Computed values

We ran AMSET without the carriers' screening of phonons (r2SCAN's bands fitted to HSE06's, with spin-orbit coupling) on Mo3Te2Se4 (space group C2/c) (temperature: 900, bands: hse06, carriers: electrons, doping: 19) and found that its mobility of electrons at 900 K by AMSET is 97 cm²/(V s), its mobility of electrons at 900 K by AMSET along the second-best axis is 88 cm²/(V s), its share of polar phonons in the pure crystal's scattering of electrons at 900 K is 76 %, its rate at which polar phonons scatter electrons in the pure crystal at 900 K is 15.1 per ps, its mobility with 10¹⁹ electrons per cm³ at 900 K by AMSET is 54 cm²/(V s) and its conductivity with 10¹⁹ electrons per cm³ at 900 K by AMSET is 87 S/cm.

When the (001) surface of CaSnTe2 (space group P4/nmm) is calculated with r2SCAN+rVV10, the surface energy is 0.33 J/m².

When monoclinic CuNb3O8 (space group #14) is calculated with HSE06, the energy of formation is -2.43 eV per atom.

When orthorhombic BaFe2N2 (space group #65) is calculated with r2SCAN, the energy of formation is -0.05 eV per atom.

We ran r2SCAN on the (0001) face of trigonal K2Na5F (space group #164) (remark: perhaps lowered by a distortion) and found that its surface energy is 0.20 J/m².

We ran Boltzmann equation in PBEsol on cubic Tl2Ta2Si3O12 (space group #198) (temperature: 300) and found that its mean lattice thermal conductivity at 300 K by the Boltzmann equation in PBEsol is 0.72 W/(m K), its lattice thermal conductivity in its worst direction at 300 K by the Boltzmann equation in PBEsol is 0.72 W/(m K), its ratio of the best direction's lattice thermal conductivity to the worst's at 300 K by the Boltzmann equation in PBEsol is 1.00, its mean width of the phonons, as a share of their frequency, at 300 K by the Boltzmann equation in PBEsol is 6.90 % and its share of the lattice thermal conductivity that is tunnelling between modes at 300 K by the Boltzmann equation in PBEsol is 79.63 %.

We ran r2SCAN+rVV10 on the (20-1) face of monoclinic KSbP2S6 (space group #4) and found that its surface energy is 0.33 J/m².

We ran r2SCAN on monoclinic Tl2ZrSe3 (space group #11) and found that its volume is 28.9 Å³ per atom.

We ran Boltzmann equation in PET-OMat, on a structure that the potential relaxed and DFT didn't on CsMnGaF7 (space group C2) (temperature: 300) (remark: without scattering by spins) and found that its mean lattice thermal conductivity at 300 K by the Boltzmann equation in a learned potential is 1.05 W/(m K), its lattice thermal conductivity in its best direction at 300 K by the Boltzmann equation in a learned potential is 1.37 W/(m K), its lattice thermal conductivity in its worst direction at 300 K by the Boltzmann equation in a learned potential is 0.51 W/(m K), its ratio of the best direction's lattice thermal conductivity to the worst's at 300 K by the Boltzmann equation in a learned potential is 2.71, its mean lattice thermal conductivity with one isotope of each element at 300 K by the Boltzmann equation in a learned potential is 1.05 W/(m K) and its lattice thermal conductivity along a at 300 K by the Boltzmann equation in a learned potential is 1.33 W/(m K).

When cubic YSc7O7 (space group #216) (spin-orbit: if heavy) is calculated with r2SCAN with the coupling to phonons, the Sommerfeld coefficient γ in r2SCAN, with any correction for spin-orbit coupling is 37.51 mJ/(mol K²).

We ran r2SCAN on orthorhombic Rh2O3 (space group #60) (temperature: 300, grain: 20) and found that its lattice thermal conductivity in its best direction at 300 K by the Boltzmann equation in r2SCAN is 51.10 W/(m K), its mean lattice thermal conductivity with one isotope of each element at 300 K by the Boltzmann equation in r2SCAN is 48.29 W/(m K), its share of the heat-carrying phonons' scattering that is by four-phonon collisions at 300 K by the Boltzmann equation in r2SCAN is 1.7 %, its free path beyond which half of the heat is carried at 300 K by the Boltzmann equation in r2SCAN is 121.6 nm, its lattice thermal conductivity along a at 300 K by the Boltzmann equation in r2SCAN is 43.62 W/(m K) and its lattice thermal conductivity along b at 300 K by the Boltzmann equation in r2SCAN is 51.10 W/(m K).

When MgHfGa2 (space group P4/mmm) is calculated with phonons alone in r2SCAN, at 300 K, the mean free path of electrons at 300 K in r2SCAN is 14.0 nm.

When rhombohedral CaScTe2 (space group #166) is calculated with r2SCAN, the net moment is 0.00 μB per atom.

We ran r2SCAN on tetragonal NiS (space group #84) and found that its volume is 14.4 Å³ per atom. Experimentally, NiS (R3m) has a volume of 13.96 Å³/atom (diffraction).

We ran r2SCAN+rVV10 on tetragonal Ag2In2TiS4 (space group #132) and found that its energy of formation is -0.62 eV per atom.

We ran r2SCAN on the (321) face of cubic Th3Sb4 (space group #220) and found that its surface energy is 0.95 J/m².